Simulation summary

A (110)-oriented surface of CaLaZn (I4mm) (film 7.6 angstroms in thickness) was studied in r2SCAN, where its E$_{surf}$ equals 0.7 J m-2.
A neutral In-on-Sc antisite (site 1 of 4) in Sc7InN8 (Pmmm) (32-atom cell, from the pure elements) was studied in LDA (remark: doubtful: it includes the strain energy of another functional's geometry), where its ΔE$_{f}$ equals 4.8 eV.
Measurements on undoped BaHgSnS4 (Ama2) find a band gap of 2.77 eV (powder). Ga replacing Sn in BaHgSnS$_{4}$ (Ama2) (1 out of 4) was studied in WC, where its computed max. energy gap near E$_{F}$ equals 1.831 eV and its computed E$_{gap}$ (HOMO-LUMO) equals 0.000 eV.
Mn replacing Lu in fergusonite lutetium orthoniobate (C2/c) (1 out of 4) was studied in r2SCAN, where its total spin magnetic moment of the cell equals 4 Bohr magnetons and its largest single-site spin moment (m$_{max}$) equals 3.484 Bohr magnetons.
Sn substituting for In in La2Pd4InAl (P-3m1) (1 in 4) was studied in PBEsol, where its substitutional energy equals -0.3 eV.
HfZrMo (I4mm) was studied in SG4, where its electronic DOS in a window of about ±0.2 eV centered on the Fermi energy equals 1.527 states/eV per atom and its average band velocity magnitude at E$_{F}$ equals 2.977 10⁵ m/s.
ordered Hf$_{1.5}$Ti$_{0.5}$Pt$_{3}$ (Amm2) was studied in MACE-MPA-0 (machine-learned potential), where its atomic volume equals 17 Å³/atom.
Within N12, Y replacing Sr in orthorhombic SrCuO$_{2}$ (1 out of 8) is found to have an electronic DOS in a window of about ±0.4 eV centered on the Fermi energy of 0.237 states/eV per atom.
Within r2SCAN, Ag$_{6}$GeSO$_{8}$ (I4$_{1}$/amd) is found to have a formation energy per atom of -0.9 eV per atom.
Measurements on In2Te5 (phase not stated) find a formation enthalpy of -175.3 kJ/mol (298.15 K). diindium pentatelluride(I) was studied in rVV10, where its formation energy per atom equals -0.2 eV per atom.
Within optB88-vdW, In$_{2}$Ga$_{4}$Te$_{3}$SSe$_{2}$ (Cm) (remark: doubtful: it includes the strain energy of another functional's geometry) is found to have a mixing energy relative to InGa$_{2}$Te$_{2}$Se and InGa$_{2}$S$_{2}$Se in the Cm structure of 13.93 meV per atom.
SrIrSi$_{3}$ (Fmm2) was studied in PBEsol, where its atomic volume equals 18 Å³/atom.
ordered Zn$_{0.2}$Cd$_{0.8}$S (I$\bar{4}$) was studied in PBEsol+D3 (remark: doubtful: it includes the strain energy of another functional's geometry), where its formation energy per atom equals -0.7 eV per atom.
Within r2SCAN, a neutral Pd vacancy defect (4-fold site) in Pd$_{3}$ZnO$_{6}$ (Cmmm) (supercell size: 40 atoms) is found to have a computed max. energy gap near E$_{F}$ of 0.218 eV and a computed E$_{gap}$ (HOMO-LUMO) of 0.000 eV.
Y3Sc2InN6 (Cmmm) was studied in GAM, where its hole eff. mass (directional harmonic avg.) equals 0.338 m₀.
A (0001)-oriented surface of Pt$_{3}$Pd (P6$_{3}$/mmc) (film 7.0 angstroms in thickness) was studied in HSE06, where its computed energy gap equals 0.0 eV.
A (100)-oriented surface of BeZnGe$_{2}$As$_{4}$ (I$\bar{4}$) (film 13.8 angstroms in thickness) was studied in PBEsol, where its ionisation energy equals 5.1 eV.
Within PBEsol, a (10$\bar{1}$0)-oriented surface of MgRuAs (P$\bar{6}$2m) (film 5.8 angstroms in thickness) is found to have an electronic DOS in a window of about ±0.2 eV centered on the Fermi energy of 0.797 states/eV per atom.
Within r²SCAN+SOC, a (100)-oriented surface of BaGaSbF (P4/nmm) (film 9.6 angstroms in thickness) is found to have an ionisation energy of 3.5 eV.
Within MS-B86bl, a sheet of GaSeF (Pnnm) (2 layers) is found to have an ionisation energy of 7.7 eV.
A neutral Li antisite on the Hf site in Cs$_{2}$Li$_{2}$HfSe$_{4}$ (C222) (36-atom supercell, elemental reference states) was studied in HSE06, where its ΔE$_{f}$ equals 5.8 eV.
Ga replacing Ge in wurtzite-stannite Cu$_{2}$HgGeS$_{4}$ (1 out of 4) was studied in PBEsol, where its computed E$_{gap}$ (HOMO-LUMO) equals 0.000 eV.
Re replacing Pd in Pd$_{2}$In$_{3}$ (P$\bar{3}$m1) (1 out of 12) was studied in LDA (remark: doubtful: it includes the strain energy of another functional's geometry), where its substitutional energy equals 2.9 eV.
Within PBEsol+D3(BJ), a (010)-oriented surface of Ge$_{3}$Se$_{4}$ (C2/m) (film 5.6 angstroms in thickness) (remark: doubtful: it includes the strain energy of another functional's geometry) is found to have an E$_{surf}$ of 0.7 J m-2.